{"formula": "Cd2SnS2Se", "sg": "P3m1", "xc": "PET-OMat-S (machine-learned potential)", "elastic stiffness c44 [GPa]": 25.87, "Poisson's ratio (Hill)": 0.316, "aggregate compressional wave velocity V_P [km s⁻¹]": 3.938, "aggregate shear-wave velocity V_S [km s⁻¹]": 2.044, "Debye temperature from elastic wave velocities [K]": 238.8}
{"formula": "LuSbO4", "sg": "Cmmm", "xc": "r2SCAN", "B_0 [GPa]": 186}
{"formula": "AgInP2Se5S", "sg": "P1", "xc": "RS-DDH", "theoretical minimum direct band gap [eV]": 2.017}
{"formula": "Cs2Na2Mg4SbAs3", "sg": "I4mm", "case": "-2.4% biaxial strain in the (001) plane", "xc": "r2SCAN", "elastic strain energy [meV/atom]": 6.860, "mean biaxial stress (tension positive) [GPa]": -1.550}
{"formula": "YPt4In", "sg": "F-43m", "xc": "r2SCAN", "mean density of states in a window of roughly ±0.2 eV centred on E_F [states/eV per atom]": 0.534, "orientationally averaged unscreened plasma frequency [eV]": 3.642, "direction-averaged ρλ [10⁻¹⁶ Ω m²]": 15.27}
{"formula": "CaAuSb", "sg": "P6_3mc", "case": "uniaxial [1-100] strain of -2.4%", "xc": "PBEsol", "atomic volume [A^3/atom]": 24, "experimental value": "unstrained CaAuSb (P63/mmc): volume 23.85 Å³/atom (diffraction)"}
{"formula": "RaPbSeO6", "sg": "P312", "xc": "r2SCAN+rVV10", "atomic volume [A^3/atom]": 16}
{"formula": "B2 TiAl", "sg": "Pm-3m", "xc": "HSEsol", "mean density of states in a window of roughly ±0.2 eV centred on E_F [states/eV per atom]": 0.562, "average electron speed at the Fermi level [10⁵ m/s]": 5.111}
{"formula": "MgAg2SnS4", "sg": "I-4", "xc": "r2SCAN", "directional harmonic mean hole mass ⟨1/m_h*⟩⁻¹ [m_0]": 0.581}
{"formula": "RhCu4Al3", "sg": "P3m1", "xc": "MACE-MPA-0 (machine-learned potential)", "B_0 [GPa]": 120}
{"formula": "SrLaYAg", "sg": "P4mm", "xc": "PET-OMat-S (machine-learned potential)", "formation energy [eV atom⁻¹]": -0.1}
{"formula": "BaCuZnGa2", "sg": "I-4m2", "xc": "rMS-RPBEl", "formation energy [eV atom⁻¹]": -0.3}